First-principles data

| crystal | space group | observed | theory | remark | volume [Å3/atom] |
|---|---|---|---|---|---|
| CoSnO3 | R-3 | - | PET-OMat-S (machine-learned potential) | - | 11.8 |
| monoclinic ordered SnPbPBr0.5Cl0.5 | P2/m, no. 10 | - | DFT (LDA) | - | 26.1 |
| orthorhombic calcium bismuth sulfide Ca4Bi2S | Fmmm, no. 69 | - | DFT-PBEsol | - | 31.0 |
| rhombohedral Ga2O3 (gallia) | R3m, no. 160 | Ga2O3 (C2/m): volume 10.44 Å³/atom (273 K, diffraction) | DFT-PBEsol | - | 10.3 |
| beta-zirconium nitride chloride | - | volume 17.29 Å³/atom (diffraction) | vdW-DF-C09 | - | 17.0 |
| tetragonal BaCa2NBi | P4/mmm, no. 123 | - | PET-OMAD-S (machine-learned potential) | - | 26.6 |
| LaYP2O8 | I-4m2 | - | DFT-PBEsol | - | 12.7 |
| trigonal Cd6SeS5 | P31m, no. 157 | - | DFT-PBEsol | - | 25.2 |
| hcp cadmium metal | - | volume 21.59 Å³/atom (diffraction) | RPBE | - | 24.2 |
| cubic SbO | Pm-3m, no. 221 | - | DFT-PBE | - | 17.6 |
| tetragonal ordered Sc0.5Ga0.5N | P4/mmm, no. 123 | - | MACE-MPA-0+D3(BJ) (machine-learned potential) | - | 10.5 |
| cubic CsKAgBiI6 | F-43m, no. 216 | - | PET-OMAD-S (machine-learned potential) | - | 42.2 |
| WPb2 | P6222 | - | MACE-MPA-0 (machine-learned potential) | - | 22.2 |
| rhombohedral ordered Na0.5Li0.5Ta0.5Nb0.5O3 | R3, no. 146 | - | DFT (LDA) | - | 11.0 |
| monoclinic Mg2Be4P3N | Cm, no. 8 | - | DFT-PBEsol | - | 12.6 |
| rhombohedral ordered In0.4Ga0.2Al0.4P | R3m, no. 160 | - | PET-OMat-S (machine-learned potential) | - | 23.0 |
| TaNbAsP | Imm2 | - | PET-OMAD-S (machine-learned potential) | - | 16.3 |
| rhombohedral manganese zirconium oxide MnZrO3 | R3c, no. 161 | - | rigid-ion Morse (force field) | not the ground state | 12.4 |
| orthorhombic CaAg intermetallic | Cmcm, no. 63 | volume 27.22 Å³/atom (diffraction) | DFT-PBEsol | - | 25.9 |
| monoclinic ordered Cs0.75Rb1.25O | Cm, no. 8 | - | SevenNet-l3i5+D3(BJ) (machine-learned potential) | - | 32.9 |
| tetragonal CaBeTiPb2 intermetallic | P4/nmm, no. 129 | - | SevenNet-0 (machine-learned potential) | - | 23.3 |
| monoclinic ordered In0.625Al0.375As0.25Sb0.75 | Pm, no. 6 | - | DFT-PBEsol | - | 30.7 |
| hexagonal ordered ZrScIn0.5Ga0.5 | P-6m2, no. 187 | - | MACE-MPA-0 (machine-learned potential) | - | 21.5 |
| cubic Ta6SnPb intermetallic | Pm-3, no. 200 | - | DFT-PBEsol | - | 18.5 |